Simulation summary

Sc2GaAlN4 [P3m1] by LDA+SOC -> volume 12 Å³/atom
SnGe5 [P3m1], at 4.5 GPa by DFT (r2SCAN) (remark: without LO-TO splitting) -> maximum zone-center phonon frequency (no LO-TO splitting) 301 cm^-1
CsYSTe [R3m, No. 160] by DFT (r2SCAN) (remark: without LO-TO splitting) -> maximum zone-center phonon frequency (no LO-TO splitting) 234 cm^-1
LaScS3 [Cmcm, No. 63] by MACE-MPA-0 (machine-learned potential) -> volume 22 Å³/atom
TaMoCN [Imm2] by DFT (r2SCAN) -> density of states within about 0.2 eV of the Fermi energy 0.047 states/eV per atom
Zr3PdAu5Al3 [Imm2, No. 44] by hybrid DFT (HSE06) -> theoretical bandgap energy 0.0 eV
TaNb5Mo4Rh2 [I4/mmm, No. 139] by PET-MAD-S 1.6 (machine-learned potential) -> bulk modulus B 182 GPa
BeCd2Hg3Te6 [P3m1, No. 156] by DFT (r2SCAN) -> E_f -0.3 eV/atom
BaSrSTe [R3m, No. 160] by optPBE-vdW -> direction-averaged hole mass mh (harmonic mean) 0.493 m_0
red zinc diphosphide, -1.5% strain applied along the [001] axis by DFT-PBEsol -> minimum optical phonon frequency ω_min at the Γ point (imaginary modes negative) 57.61 cm^-1, average ε∞ 10.34, static refractive index n(0) averaged over directions 3.216 [observed: unstrained ZnP2 (P41212): refractive index = 3.115 (single crystal, at 632.8 nm, along c, 293 K)]
Ga2AlNAs2 [I-4m2, No. 119], P = 5 GPa by hybrid DFT (HSE06) -> theoretical bandgap energy 0.8 eV
Sn2Pb2CGe3 [Pmm2, No. 25] by PET-OMat-S (machine-learned potential) -> bulk modulus B 48 GPa
TiAs2O6Br2 [P-3, No. 147] by SevenNet-0+D3(BJ) (machine-learned potential) -> E_f -1.5 eV/atom
Ti2W3C2N3 [P-6m2, No. 187] by hybrid DFT (HSE06) -> volume 10 Å³/atom
quicklime [F-43m, No. 216] by r2SCANh -> theoretical min. direct gap 5.062 eV [observed: CaO (NaCl structure, Fm-3m): smallest direct gap = 6.88 eV (2 K, at X)]
CaPd5 [P6/mmm, No. 191], fixed SrPd5 cell by DFT-PBEsol -> mean distance to the closest neighbouring atom 2.742 Å, mean Ca-site bond distance (CN = 18) 3.334 Å